| Formula | Space group | System | Theory | Volume [Å³ per atom] | experiment |
|---|---|---|---|---|---|
| Mg2MnWO6 | P21/c | spin-paired calculation | GAM | 10.2 | - |
| NbTiMoS6 | P3m1 | (0001)-plane biaxial strain: -2% | rVV10 | 18.7 | - |
| RhSnTe | P21/c | 0.5 GPa | PET-OMat-S (machine-learned potential) | 22.9 | - |
| AlB5N3As3 | Amm2 | - | r²SCAN+rVV10 | 13.5 | - |
| NbWSe2Te2 | P3m1 | - | rev-vdW-DF2 | 23.7 | - |
| CaO6Br2 | C2/c | - | MACE-MPA-0 (machine-learned potential) | 16.2 | - |
| Hf3ZrC2Te2 | P3m1 | - | hybrid DFT (HSE06) | 17.6 | - |
| Co4PdNi | P-6m2 | - | DFT (r2SCAN) | 11.5 | - |
| Al6AsN5 | P31m | - | DFT-PBEsol | 11.9 | - |
| Ta3MoC4 | R-3m | - | r²SCAN+SOC | 10.9 | - |
| GaNF | C2/m | - | optB86b-vdW | 19.0 | - |
| barium indium oxide | P21/c | - | DFT (r2SCAN) | 22.9 | Ba2In2O5 (Ima2): volume 16.97 Å³/atom (diffraction) |